First-principles data

Task: estimate the TM result for VAu (Pm-3m).
Answer: cell volume per atom 15.9 Å^3/atom

Task: estimate the MACE-MPA-0 (machine-learned potential) result for orthorhombic tantalum cobalt iridium germanide (Ta2CoIrGe2) (Pmc2_1) (+1.2% equibiaxial strain in (100)).
Answer: cell volume per atom 14.9 Å^3/atom

Q: What does r2SCAN give for rhombohedral calcium bismuth titanium oxide (CaBi2TiO6) (R3) (8 GPa)?
A: The cell volume per atom is 13.1 Å^3/atom.

Q: What does PBEsol give for trigonal cesium sodium vanadium iodide (Cs2NaVI6) (P-3m1) (under +4.5% shear between [1-100] and [0001])?
A: The net spin moment is 0.20 μB per atom.

Q: What does PBEsol+DMFT give for Rb4CuAu3O8 (Cm)?
A: The largest screened d-shell local moment in the paramagnetic phase is 0.058 μ_B and the max. d-shell μ_inst is 0.827 μ_B.

Q: What does PET-OMat-S (machine-learned potential) give for trigonal Fe7Co2 intermetallic (P-3m1)?
A: The ΔHf is -0.03 eV atom⁻¹.

Q: What does SCAN+rVV10 give for rhombohedral palladium selenide (Pd3Se2) (R32)?
A: The cell volume per atom is 18.4 Å^3/atom.

Q: What does PBEsol give for hexagonal Mg4IrPtAl2 intermetallic (P-6m2) (2 GPa)?
A: The reflectivity at 589 nm is 53.42 %, the index of refraction at 589 nm is 3.146, the absorption index k at 589 nm is 3.135, the index of refraction at 193 nm is 1.240 and the absorption index k at 193 nm is 1.798.

Task: estimate the r²SCAN+rVV10 result for hexagonal tantalum tungsten telluride (TaW3Te8) (P-6m2) (remark: doubtful).
Answer: DOS near EF (about ±0.4 eV) 0.253 states/eV per atom

Task: estimate the HSE06 result for orthorhombic cesium aluminum selenide (CsAlSe2) (Immm) (8 GPa).
Answer: calculated E_gap 3.18 eV

Task: estimate the optPBE-vdW result for LuTaO4 (Cmc21).
Answer: ΔHf -3.38 eV atom⁻¹

Experimentally, unstrained MgSe (zinc blende, F-43m) has a band gap of 4.05 eV (300 K).
Task: estimate the PBEsol+D3(BJ) result for zinc-blende magnesium selenide (F-43m) (under +2.25% shear between [001] and [110]).
Answer: calculated E_gap 2.58 eV

Q: What does GLLB-SC give for rhombohedral cesium hexafluorobromate(V) (R-3m) (uniaxial [0001] strain of -3%) (remark: doubtful)?
A: The effective mass of electrons is 2.19 mₑ.

In experiments on MgCu2SiSe4 (Pmn21), the volume is 21.98 Å³/atom (293 K, diffraction).
Q: What does PBEsol give for orthorhombic MgCu2SiSe4 (Pmn2_1)?
A: The cell volume per atom is 21.7 Å^3/atom.

Q: What does r2SCAN give for monoclinic MnAu3Mg intermetallic (P2_1/m)?
A: The ΔHf is -0.42 eV atom⁻¹.

Task: estimate the PBEsol result for orthorhombic Cu2ZnSiS2Se2 (Fmm2) (4 GPa).
Answer: cell volume per atom 18.4 Å^3/atom